Calculated properties

Zn₄CdSe₅ (space group I4̄m2)
functional: Boltzmann equation in r2SCAN
share of the lattice thermal conductivity that is tunnelling between modes at 300 K by the Boltzmann equation in r2SCAN: 1.82 %
ratio of the best direction's lattice thermal conductivity to the worst's at 300 K by the Boltzmann equation in r2SCAN: 1.62
lattice thermal conductivity in its worst direction at 300 K by the Boltzmann equation in r2SCAN: 5.32 W/(m K)
mean width of the phonons, as a share of their frequency, at 300 K by the Boltzmann equation in r2SCAN: 1.32 %
mean lattice thermal conductivity at 300 K by the Boltzmann equation in r2SCAN: 7.51 W/(m K)

hexagonal GaTe (space group P63/mmc)
functional: Boltzmann equation in r2SCAN+rVV10
share of the lattice thermal conductivity that is tunnelling between modes at 300 K by the Boltzmann equation in r2SCAN: 0.00 %
ratio of the best direction's lattice thermal conductivity to the worst's at 300 K by the Boltzmann equation in r2SCAN: 10.00
lattice thermal conductivity in its worst direction at 300 K by the Boltzmann equation in r2SCAN: 1.80 W/(m K)
mean width of the phonons, as a share of their frequency, at 300 K by the Boltzmann equation in r2SCAN: 0.60 %
mean lattice thermal conductivity at 300 K by the Boltzmann equation in r2SCAN: 12.57 W/(m K)
experiment: GaTe (C2/m): thermal conductivity 8 W/(m K) (single crystal, 300 K, laser flash)

AlInO₃ (space group P6₃/mmc)
functional: Boltzmann equation in r2SCAN
share of the lattice thermal conductivity that is tunnelling between modes at 300 K by the Boltzmann equation in r2SCAN: 1.00 %
ratio of the best direction's lattice thermal conductivity to the worst's at 300 K by the Boltzmann equation in r2SCAN: 1.15
lattice thermal conductivity in r2SCAN at 300 K in the worst direction: 26.3 W/(m K)
mean width of the phonons, as a share of their frequency, at 300 K by the Boltzmann equation in r2SCAN: 1.00 %
mean lattice thermal conductivity at 300 K by the Boltzmann equation in r2SCAN: 28.91 W/(m K)

Gd6WO12 (space group R-3)
functional: Boltzmann equation in r2SCAN
share of the lattice thermal conductivity that is tunnelling between modes at 300 K by the Boltzmann equation in r2SCAN: 11.06 %
mean width of the phonons, as a share of their frequency, at 300 K by the Boltzmann equation in r2SCAN: 2.57 %

strontium selenate (SrSeO₄) (space group P2₁/c)
functional: Boltzmann equation in r2SCAN
share of the lattice thermal conductivity that is tunnelling between modes at 300 K by the Boltzmann equation in r2SCAN: 23.33 %
ratio of the best direction's lattice thermal conductivity to the worst's at 300 K by the Boltzmann equation in r2SCAN: 1.28
lattice thermal conductivity in its worst direction at 300 K by the Boltzmann equation in r2SCAN: 1.37 W/(m K)
mean width of the phonons, as a share of their frequency, at 300 K by the Boltzmann equation in r2SCAN: 3.50 %
mean lattice thermal conductivity in r2SCAN at 300 K: 1.54 W/(m K)

CuGa2AsS2 (space group I-4m2)
functional: Boltzmann equation in r2SCAN
share of the lattice thermal conductivity that is tunnelling between modes at 300 K by the Boltzmann equation in r2SCAN: 1.10 %
ratio of the best direction's lattice thermal conductivity to the worst's at 300 K by the Boltzmann equation in r2SCAN: 1.54
lattice thermal conductivity in its worst direction at 300 K by the Boltzmann equation in r2SCAN: 7.45 W/(m K)
mean width of the phonons, as a share of their frequency, at 300 K by the Boltzmann equation in r2SCAN: 1.75 %
mean lattice thermal conductivity at 300 K by the Boltzmann equation in r2SCAN: 10.11 W/(m K)

Mg2In2Se4S (space group P-3m1)
functional: Boltzmann equation in r2SCAN+rVV10
share of the lattice thermal conductivity that is tunnelling between modes at 300 K by the Boltzmann equation in r2SCAN: 6.40 %
mean width of the phonons, as a share of their frequency, at 300 K by the Boltzmann equation in r2SCAN: 5.55 %

Al₂Ba₂O₅ (space group Pbca)
functional: Boltzmann equation in r2SCAN
share of the lattice thermal conductivity that is tunnelling between modes at 300 K by the Boltzmann equation in r2SCAN: 31.38 %
mean width of the phonons, as a share of their frequency, at 300 K by the Boltzmann equation in r2SCAN: 2.38 %

SnBeAg₂Se₄ (space group I4̄2m)
functional: Boltzmann equation in r2SCAN+rVV10
share of the lattice thermal conductivity that is tunnelling between modes at 300 K by the Boltzmann equation in r2SCAN: 16.00 %
ratio of the best direction's lattice thermal conductivity to the worst's at 300 K by the Boltzmann equation in r2SCAN: 1.63
lattice thermal conductivity in its worst direction at 300 K by the Boltzmann equation in r2SCAN: 0.66 W/(m K)
mean width of the phonons, as a share of their frequency, at 300 K by the Boltzmann equation in r2SCAN: 5.90 %
mean lattice thermal conductivity at 300 K by the Boltzmann equation in r2SCAN: 0.94 W/(m K)
mean lattice thermal conductivity in r2SCAN with dispersion forces at 300 K in grains of 20 nm: 0.624 W/(m K)

AgZn2InS4 (space group I-42m)
functional: Boltzmann equation in r2SCAN
share of the lattice thermal conductivity that is tunnelling between modes at 300 K by the Boltzmann equation in r2SCAN: 2.91 %
ratio of the lattice thermal conductivity in r2SCAN at 300 K in the best direction to that in the worst: 1.04
lattice thermal conductivity in r2SCAN at 300 K in the worst direction: 3.47 W/(m K)
mean width of the phonons, as a share of their frequency, in r2SCAN at 300 K: 1.4 %
mean lattice thermal conductivity at 300 K by the Boltzmann equation in r2SCAN: 3.56 W/(m K)

Lu₂Se₂S (space group Immm)
functional: Boltzmann equation in r2SCAN+rVV10
share of the lattice thermal conductivity that is tunnelling between modes at 300 K by the Boltzmann equation in r2SCAN: 0.98 %
ratio of the best direction's lattice thermal conductivity to the worst's at 300 K by the Boltzmann equation in r2SCAN: 2.46
lattice thermal conductivity in its worst direction at 300 K by the Boltzmann equation in r2SCAN: 4.46 W/(m K)
mean width of the phonons, as a share of their frequency, at 300 K by the Boltzmann equation in r2SCAN: 1.21 %
mean lattice thermal conductivity at 300 K by the Boltzmann equation in r2SCAN: 8.15 W/(m K)

MnBiS₂Cl (space group Pnma)
functional: Boltzmann equation in r2SCAN
share of the lattice thermal conductivity that is tunnelling between modes at 300 K by the Boltzmann equation in r2SCAN: 15.94 %
mean width of the phonons, as a share of their frequency, at 300 K by the Boltzmann equation in r2SCAN: 4.66 %

MgTa2O6 (space group P42/mnm)
functional: Boltzmann equation in r2SCAN
share of the lattice thermal conductivity that is tunnelling between modes at 300 K by the Boltzmann equation in r2SCAN: 8.10 %
ratio of the best direction's lattice thermal conductivity to the worst's at 300 K by the Boltzmann equation in r2SCAN: 1.13
lattice thermal conductivity in its worst direction at 300 K by the Boltzmann equation in r2SCAN: 6.26 W/(m K)
mean width of the phonons, as a share of their frequency, at 300 K by the Boltzmann equation in r2SCAN: 3.10 %
mean lattice thermal conductivity in r2SCAN at 300 K: 6.78 W/(m K)

NbAgCs₂Se₄ (space group Fddd)
functional: Boltzmann equation in r2SCAN
share of the lattice thermal conductivity that is tunnelling between modes at 300 K by the Boltzmann equation in r2SCAN: 25.20 %
ratio of the best direction's lattice thermal conductivity to the worst's at 300 K by the Boltzmann equation in r2SCAN: 2.42
lattice thermal conductivity in r2SCAN at 300 K in the worst direction: 0.228 W/(m K)
mean width of the phonons, as a share of their frequency, at 300 K by the Boltzmann equation in r2SCAN: 5.90 %
mean lattice thermal conductivity at 300 K by the Boltzmann equation in r2SCAN: 0.34 W/(m K)

ZnAg₂GeSeS₃ (space group Cm)
functional: Boltzmann equation in r2SCAN
share of the lattice thermal conductivity that is tunnelling between modes at 300 K by the Boltzmann equation in r2SCAN: 17.44 %
ratio of the best direction's lattice thermal conductivity to the worst's at 300 K by the Boltzmann equation in r2SCAN: 1.51
lattice thermal conductivity in its worst direction at 300 K by the Boltzmann equation in r2SCAN: 0.72 W/(m K)
mean width of the phonons, as a share of their frequency, in r2SCAN at 300 K: 6.6 %
mean lattice thermal conductivity at 300 K by the Boltzmann equation in r2SCAN: 0.95 W/(m K)

SrO3 (space group Aea2)
functional: Boltzmann equation in r2SCAN
share of the lattice thermal conductivity that is tunnelling between modes at 300 K by the Boltzmann equation in r2SCAN: 11.37 %
ratio of the best direction's lattice thermal conductivity to the worst's at 300 K by the Boltzmann equation in r2SCAN: 1.20
lattice thermal conductivity in its worst direction at 300 K by the Boltzmann equation in r2SCAN: 2.20 W/(m K)
mean width of the phonons, as a share of their frequency, at 300 K by the Boltzmann equation in r2SCAN: 7.72 %
mean lattice thermal conductivity in r2SCAN at 300 K: 2.4 W/(m K)

SnPt₃K₂Se₆ (space group P3̄m1)
functional: Boltzmann equation in r2SCAN
share of the lattice thermal conductivity that is tunnelling between modes at 300 K by the Boltzmann equation in r2SCAN: 5.55 %
ratio of the best direction's lattice thermal conductivity to the worst's at 300 K by the Boltzmann equation in r2SCAN: 5.51
lattice thermal conductivity in its worst direction at 300 K by the Boltzmann equation in r2SCAN: 0.43 W/(m K)
mean width of the phonons, as a share of their frequency, in r2SCAN at 300 K: 1.7 %
mean lattice thermal conductivity in r2SCAN at 300 K: 1.7 W/(m K)

cubic AlLiK₂F₆
functional: Boltzmann equation in r2SCAN
share of the lattice thermal conductivity that is tunnelling between modes at 300 K by the Boltzmann equation in r2SCAN: 16.89 %
ratio of the best direction's lattice thermal conductivity to the worst's at 300 K by the Boltzmann equation in r2SCAN: 1.00
lattice thermal conductivity in its worst direction at 300 K by the Boltzmann equation in r2SCAN: 2.70 W/(m K)
mean width of the phonons, as a share of their frequency, at 300 K by the Boltzmann equation in r2SCAN: 5.45 %
mean lattice thermal conductivity in r2SCAN at 300 K: 2.7 W/(m K)

LaYO₄ (space group Cm)
functional: Boltzmann equation in r2SCAN
share of the lattice thermal conductivity that is tunnelling between modes at 300 K by the Boltzmann equation in r2SCAN: 2.13 %
ratio of the best direction's lattice thermal conductivity to the worst's at 300 K by the Boltzmann equation in r2SCAN: 1.36
lattice thermal conductivity in its worst direction at 300 K by the Boltzmann equation in r2SCAN: 6.88 W/(m K)
mean width of the phonons, as a share of their frequency, at 300 K by the Boltzmann equation in r2SCAN: 1.91 %
mean lattice thermal conductivity in r2SCAN at 300 K: 8.5 W/(m K)

Al₂GeTe (space group I4̄2d)
functional: Boltzmann equation in r2SCAN
share of the lattice thermal conductivity that is tunnelling between modes at 300 K by the Boltzmann equation in r2SCAN: 1.00 %
ratio of the best direction's lattice thermal conductivity to the worst's at 300 K by the Boltzmann equation in r2SCAN: 1.07
lattice thermal conductivity in its worst direction at 300 K by the Boltzmann equation in r2SCAN: 21.44 W/(m K)
mean width of the phonons, as a share of their frequency, in r2SCAN at 300 K: 0.7 %
mean lattice thermal conductivity in r2SCAN at 300 K: 22.42 W/(m K)

ZrSeS (space group P3m1)
functional: Boltzmann equation in r2SCAN+D4
share of the lattice thermal conductivity that is tunnelling between modes at 300 K by the Boltzmann equation in r2SCAN: 0.86 %
mean lattice thermal conductivity at 300 K by the Boltzmann equation in r2SCAN: 8.61 W/(m K)
mean width of the phonons, as a share of their frequency, in r2SCAN with dispersion forces at 300 K: 2.5 %
lattice thermal conductivity in its worst direction at 300 K by the Boltzmann equation in r2SCAN: 1.92 W/(m K)
ratio of the lattice thermal conductivity in r2SCAN with dispersion forces at 300 K in the best direction to that in the worst: 6.21

wurtzite magnesium selenide (space group P6₃mc)
functional: Boltzmann equation in r2SCAN+rVV10
share of the lattice thermal conductivity that is tunnelling between modes at 300 K by the Boltzmann equation in r2SCAN: 0.17 %
ratio of the best direction's lattice thermal conductivity to the worst's at 300 K by the Boltzmann equation in r2SCAN: 1.18
lattice thermal conductivity in its worst direction at 300 K by the Boltzmann equation in r2SCAN: 21.99 W/(m K)
mean width of the phonons, as a share of their frequency, at 300 K by the Boltzmann equation in r2SCAN: 0.71 %
mean lattice thermal conductivity at 300 K by the Boltzmann equation in r2SCAN: 23.32 W/(m K)

ScLa₃O₆ (space group R3̄)
functional: Boltzmann equation in r2SCAN
share of the lattice thermal conductivity that is tunnelling between modes at 300 K by the Boltzmann equation in r2SCAN: 7.85 %
ratio of the lattice thermal conductivity in r2SCAN at 300 K in the best direction to that in the worst: 1.14
lattice thermal conductivity in r2SCAN at 300 K in the worst direction: 4.91 W/(m K)
mean width of the phonons, as a share of their frequency, in r2SCAN at 300 K: 2.7 %
mean lattice thermal conductivity at 300 K by the Boltzmann equation in r2SCAN: 5.35 W/(m K)

ThK₂S₃ (space group C2/m)
functional: Boltzmann equation in r2SCAN+rVV10
share of the lattice thermal conductivity that is tunnelling between modes at 300 K by the Boltzmann equation in r2SCAN: 6.94 %
ratio of the best direction's lattice thermal conductivity to the worst's at 300 K by the Boltzmann equation in r2SCAN: 1.75
lattice thermal conductivity in its worst direction at 300 K by the Boltzmann equation in r2SCAN: 1.52 W/(m K)
mean width of the phonons, as a share of their frequency, at 300 K by the Boltzmann equation in r2SCAN: 2.04 %
mean lattice thermal conductivity at 300 K by the Boltzmann equation in r2SCAN: 2.11 W/(m K)

Cu2CdSiTe2S2 (space group Fmm2)
functional: Boltzmann equation in r2SCAN
share of the lattice thermal conductivity that is tunnelling between modes at 300 K by the Boltzmann equation in r2SCAN: 3.63 %
ratio of the lattice thermal conductivity in r2SCAN at 300 K in the best direction to that in the worst: 1.36
lattice thermal conductivity in r2SCAN at 300 K in the worst direction: 2.00 W/(m K)
mean width of the phonons, as a share of their frequency, in r2SCAN at 300 K: 3.5 %
mean lattice thermal conductivity at 300 K by the Boltzmann equation in r2SCAN: 2.39 W/(m K)

SnZrO₄ (space group Cmmm)
functional: Boltzmann equation in r2SCAN
share of the lattice thermal conductivity that is tunnelling between modes at 300 K by the Boltzmann equation in r2SCAN: 1.23 %
ratio of the best direction's lattice thermal conductivity to the worst's at 300 K by the Boltzmann equation in r2SCAN: 1.62
lattice thermal conductivity in its worst direction at 300 K by the Boltzmann equation in r2SCAN: 24.24 W/(m K)
mean width of the phonons, as a share of their frequency, at 300 K by the Boltzmann equation in r2SCAN: 1.27 %
mean lattice thermal conductivity at 300 K by the Boltzmann equation in r2SCAN: 29.76 W/(m K)

Ag2BeSiTe4 (space group I-4)
functional: Boltzmann equation in r2SCAN+rVV10
share of the lattice thermal conductivity that is tunnelling between modes at 300 K by the Boltzmann equation in r2SCAN: 6.20 %
ratio of the best direction's lattice thermal conductivity to the worst's at 300 K by the Boltzmann equation in r2SCAN: 1.19
lattice thermal conductivity in its worst direction at 300 K by the Boltzmann equation in r2SCAN: 1.31 W/(m K)
mean width of the phonons, as a share of their frequency, at 300 K by the Boltzmann equation in r2SCAN: 2.66 %
mean lattice thermal conductivity at 300 K by the Boltzmann equation in r2SCAN: 1.48 W/(m K)

Bi₂CaSe₄ (space group R3̄m)
functional: Boltzmann equation in r2SCAN+rVV10
share of the lattice thermal conductivity that is tunnelling between modes at 300 K by the Boltzmann equation in r2SCAN: 5.99 %
ratio of the best direction's lattice thermal conductivity to the worst's at 300 K by the Boltzmann equation in r2SCAN: 3.40
lattice thermal conductivity in its worst direction at 300 K by the Boltzmann equation in r2SCAN: 0.93 W/(m K)
mean width of the phonons, as a share of their frequency, at 300 K by the Boltzmann equation in r2SCAN: 2.33 %
mean lattice thermal conductivity at 300 K by the Boltzmann equation in r2SCAN: 2.41 W/(m K)

MgK₂O₂ (space group Ibam)
functional: Boltzmann equation in r2SCAN
share of the lattice thermal conductivity that is tunnelling between modes at 300 K by the Boltzmann equation in r2SCAN: 14.00 %
ratio of the best direction's lattice thermal conductivity to the worst's at 300 K by the Boltzmann equation in r2SCAN: 5.04
lattice thermal conductivity in its worst direction at 300 K by the Boltzmann equation in r2SCAN: 1.21 W/(m K)
mean width of the phonons, as a share of their frequency, at 300 K by the Boltzmann equation in r2SCAN: 4.70 %
mean lattice thermal conductivity at 300 K by the Boltzmann equation in r2SCAN: 2.97 W/(m K)
mean lattice thermal conductivity in r2SCAN at 300 K in grains of 20 nm: 2.37 W/(m K)

Hg₂Ge₂Sb₃P (space group C2)
functional: Boltzmann equation in r2SCAN+rVV10
share of the lattice thermal conductivity that is tunnelling between modes at 300 K by the Boltzmann equation in r2SCAN: 8.42 %
mean width of the phonons, as a share of their frequency, in r2SCAN with dispersion forces at 300 K: 3.7 %

Ga2GeSe (space group I-42d)
functional: Boltzmann equation in r2SCAN+rVV10
share of the lattice thermal conductivity that is tunnelling between modes at 300 K by the Boltzmann equation in r2SCAN: 1.75 %
ratio of the best direction's lattice thermal conductivity to the worst's at 300 K by the Boltzmann equation in r2SCAN: 1.06
lattice thermal conductivity in its worst direction at 300 K by the Boltzmann equation in r2SCAN: 10.20 W/(m K)
mean width of the phonons, as a share of their frequency, at 300 K by the Boltzmann equation in r2SCAN: 1.10 %
mean lattice thermal conductivity at 300 K by the Boltzmann equation in r2SCAN: 10.58 W/(m K)
mean lattice thermal conductivity in r2SCAN with dispersion forces at 300 K in grains of 20 nm: 2.93 W/(m K)

MoYN₂ (space group Pnma)
functional: Boltzmann equation in r2SCAN
share of the lattice thermal conductivity that is tunnelling between modes at 300 K by the Boltzmann equation in r2SCAN: 0.92 %
mean width of the phonons, as a share of their frequency, in r2SCAN at 300 K: 0.5 %